DFT results

compound  space group  case  method  remark  result  measured
yuanjiangite (AuSn)  -  -2% biaxial strain in the (0001) plane  LDA (VWN)  -  density of states within about 0.2 eV of the Fermi energy 0.333 states/eV per atom; Fermi velocity averaged over the Fermi surface 11.59 10⁵ m/s  -
C5H3I2N  Fmm2  at 3 GPa  HSE06+D3  -  first-shell I bond distance (max.) 2.086 Å; ΔV/V_0 -18.47 %  -
HfTi2VO8  C222  +0.8% biaxial strain in the (100) plane  DFT-r2SCAN  -  first-shell V bond distance (max.) 1.973 Å; relative change in the (100) interplanar spacing -0.914 %  -
C6H10Cl4N4Pt  P-1  at 6 GPa  r²SCAN+D3(BJ)-ATM  -  volume 10 Å^3/atom  C6H10Cl4N4Pt (P-1) at ambient pressure: volume 12.77 Å³/atom (293 K, diffraction)
rhenium tetrachloride  Cmmm  -  DFT (LDA)  -  largest atomic spin magnetic moment 0.818 Bohr magnetons  -
Co3Fe2MnNi2  Cmmm  -  DFT (LDA)  not the ground state; doubtful  magnetic moment per atom 0.8 μB/atom  -
AsGa4N2P  P3m1  -  MS-PBEl  -  density of states within about 0.2 eV of the Fermi energy 0.080 states/eV per atom  -
CsCl-type MoTa  -  -  DFT-HSE06  -  density of states within about 0.2 eV of the Fermi energy 0.582 states/eV per atom; Fermi velocity averaged over the Fermi surface 8.175 10⁵ m/s  -